Q: What does SevenNet-l3i5 (machine-learned potential) give for Mg4TiSiO8 (P3m1, #156)?
A: The shear modulus (Hill average) is 48.73 GPa, the Young's modulus (Hill average) is 126.5 GPa, the elastic constant C11 is 146.1 GPa, the elastic constant C12 is 69.76 GPa, the elastic constant C13 is 63.23 GPa and the elastic constant C33 is 291.1 GPa.

Task: estimate the PBE result for Zn2TiMnO6 (P4/mmm).
Answer: largest spin moment on one atom 2.601 μB

Task: estimate the PW91 result for Cs2SrV4O12 (P4/mmm, #123).
Answer: computed smallest direct gap 2.599 eV

Task: estimate the PBE result for delafossite ScCuO2 (R-3m, #166) (+1.2% [0001] uniaxial strain) (remark: doubtful).
Answer: uniaxial stress, positive in tension 3.581 GPa

Q: What does PBE give for a sheet of MoSSe (remark: doubtful)?
A: The ionization energy is 5.25 eV.

Q: What does PBEsol give for Cd5ZnS6 (P3m1, #156)?
A: The lattice constant a is 4.059 Å, the lattice constant c is 19.99 Å, the density is 4.773 g/cm³, the mean distance to the nearest neighbour is 2.469 Å, the shortest distance from S to its first shell of neighbours is 2.323 Å and the longest distance from S to its first shell of neighbours is 2.525 Å.

Q: What does PET-OMat-S (machine-learned potential) give for ZrTa2IrCo8 (Cm, #8)?
A: The energy of formation is -0.27 eV/atom.

Q: What does r2SCAN give for Zr2Sb2TeSe (P21/m, #11) (pressure: 3 GPa)?
A: The density of states within about 0.4 eV of the Fermi level is 0.483 states/eV per atom.

Task: estimate the PET-OMAD-S (machine-learned potential) result for HfTaCN (Pmn21, #31).
Answer: energy relative to the P3m1 order with 25% unlike pairs -4.356 meV/atom

Task: estimate the PBEsol result for GaNbO4 (P-4m2) (remark: doubtful).
Answer: hole mass (harmonic mean over directions) 1.061 m_e

Q: What does SevenNet-0 (machine-learned potential) give for Ca2NBr (R-3m, #166) (+0.75% (0001) biaxial strain)?
A: The volume is 21.0 Å³/atom.

Task: estimate the vdW-DF-cx result for Ba2LaRuO6 (C2/m, #12).
Answer: net moment 0.30 μB/atom

Q: What does PBE give for Li2Co6Pd2In3 (P63/mmc, #194)?
A: The net moment is 0.00 μB/atom.

Task: estimate the PET-OMat-S (machine-learned potential) result for rock-salt ScN (Fm-3m, #225) (+3% (001) biaxial strain) (remark: without LO-TO splitting).
Answer: top optical phonon 335 cm-1
When ScN (Fm-3m) is measured, the highest zone-centre phonon is 340.7 cm⁻¹ (film, spectroscopic ellipsometry).

Task: estimate the PBE result for MnFeNi2 (P4/mmm).
Answer: density of states within about 0.2 eV of the Fermi level 0.761 states/eV per atom, mean Fermi velocity 3.642 10⁵ m/s, spin polarisation near the Fermi level -43.26 % and largest spin moment on one atom 3.385 μB

Task: estimate the PBE+D3(BJ) result for V3ReS6Se2 (P3m1, #156) (at the lattice parameters of Mo3ReS6Se2).
Answer: net moment 0.17 μB/atom